Computed values

Within SevenNet-l3i5 (machine-learned potential), anyuiite (AuPb2) is found to have a volume per atom of 27 Å^3/atom. When AuPb2 (I4/mcm) is measured, the volume is 25.13 Å³/atom (diffraction).

gallium antimonide (space group P4/mmm) was studied in r2SCAN, where its volume per atom equals 25 Å^3/atom.

Within MACE-MPA-0 (machine-learned potential), Ba3TaZr2O9 (space group P4/mmm) is found to have a K_0 of 152 GPa.

CuSn (space group P6/mmm) (under biaxial strain of +1.2% in the (0001) plane) was studied in PBEsol, where its volume per atom equals 19 Å^3/atom. Measurements on unstrained CuSn (P63/mmc) find a volume of 19.33 Å³/atom (diffraction).

Within MEAM (force field), TiCo (space group Pm-3m) (under biaxial strain of +1.5% in the (001) plane) is found to have a volume per atom of 13 Å^3/atom.

Within PBE+D3(BJ), antiperovskite Ca3PbO (space group Pm-3m) is found to have a formation enthalpy of -1.6 eV/atom.

Within r2SCAN, B-tantalum pentoxide is found to have an electron effective mass m* of 1.98 m0.

Within PBEsol, CdCrSe2 (space group R3m) (+2% uniaxial strain along [11-20]) is found to have a DOS within ~0.2 eV of E_F of 0.539 states/eV per atom, an average v_F of 2.926 10⁵ m/s, a spin polarisation of the electronic states near the Fermi level of 100 %, a largest atomic spin magnetic moment of 3.583 μB, a ΔE vs. the undeformed cell of 0.843 meV atom⁻¹ and a tension-positive uniaxial stress of 0.531 GPa.

ordered Zn0.25Cd0.75S (space group P-43m) was studied in PBEsol, where its volume per atom equals 23 Å^3/atom.

InGaAlSb3 (space group Imm2) (+1% uniaxial strain along [001]) was studied in PET-MAD-S 1.6 (machine-learned potential) (remark: without LO-TO splitting), where its highest optical phonon frequency at Γ equals 317 cm^-1.

Within PBEsol, Hg2MgTe3 (space group P3m1) is found to have a volume per atom of 34 Å^3/atom.

Within PW91, ordered InP0.5As0.5 (space group P-4m2) (under biaxial strain of +2% in the (110) plane) is found to have a wavenumber of the lowest-lying optical phonon at the Brillouin zone centre (negative if imaginary) of 54.92 cm^-1.

Within PBEsol, CsBa2AsCl2 (space group P-6m2) (remark: doubtful) is found to have a mean electronic dielectric constant ε_∞ of 4.785.

Within SCAN, ordered Hf0.5Zr0.25Ti0.25O2 (space group Pmm2) (remark: doubtful: it includes the strain energy of another functional's geometry) is found to have a formation enthalpy of -3.7 eV/atom.

Al2Pt (space group Fm-3m) (lattice parameters set to Al2Cu values) was studied in r2SCAN, where its elastic stiffness constant C44 equals 50.29 GPa, its Voigt-Reuss-Hill Poisson ratio ν_VRH equals 0.396, its v_L (polycrystal) equals 5.511 km/s, its transverse sound velocity v_t of the polycrystalline aggregate equals 2.290 km/s and its Debye temperature Θ_D from the average sound velocity equals 308.0 K.

Within PBE, ordered NiGe0.25Si0.75 (space group Pm) (uniaxially strained by +1.5% along [100]) is found to have a DOS within ~0.2 eV of E_F of 0.309 states/eV per atom, a ΔE vs. the undeformed cell of 1.616 meV atom⁻¹ and a tension-positive uniaxial stress of 2.720 GPa.

Within PET-MAD-S 1.6 (machine-learned potential), HgZn4S3Se2 (space group Cm) (+1% biaxial strain in the (0001) plane) is found to have a volume per atom of 22 Å^3/atom.

Sn2HfGeAs4 (space group Cm) was studied in HSE06@PBE, where its theoretical smallest valence-to-conduction band gap at the same k-point equals 1.227 eV.

low-temperature 2H-barium manganite (uniaxially strained by +1% along [0001]) was studied in PBEsol, where its unit-cell parameter a equals 9.827 Å, its cell parameter along the c axis equals 4.941 Å, its theoretical density equals 5.793 g/cm³, its mean nearest-neighbor separation equals 2.071 Å, its shortest Ba–X distance (X in the first shell) equals 2.763 Å and its maximum first-shell bond length around barium equals 2.877 Å. Measurements on unstrained BaMnO3 (P63cm) find a = 9.847, c = 4.808 Å (diffraction). Measurements on unstrained BaMnO3 (β, hexagonal, P63/mmc) find a density of 6.11 g/cm³ (X-ray density).

CaPbNb2O6 (space group P4/mmm) was studied in PBEsol, where its volume per atom equals 13 Å^3/atom.

Within r2SCAN+D3(BJ)-ATM, zinc-blende boron phosphide (space group F-43m) (remark: without LO-TO splitting) is found to have a highest optical phonon frequency at Γ of 826 cm^-1. In experiments on it, the highest zone-centre phonon is 794 cm⁻¹ (zinc blende, 300 K, Raman scattering).

Within HSE06, a sheet of GaGe2SbS5 is found to have a theoretical smallest valence-to-conduction band gap at the same k-point of 1.121 eV.

lithium chromium titanate (space group Imma) was studied in MACE-MPA-0 (machine-learned potential) (remark: without LO-TO splitting), where its highest optical phonon frequency at Γ equals 576 cm^-1. In the lab, LiCrTiO4 (alloy, Fd-3m) shows a highest zone-centre phonon of 665 cm⁻¹ (Raman).

Within rev-vdW-DF2, ordered W0.5Mo0.5Te2 (space group P-3m1) is found to have a unit-cell parameter a of 3.549 Å, a cell parameter along the c axis of 28.21 Å, a theoretical density of 8.527 g/cm³ and a mean nearest-neighbor separation of 2.741 Å.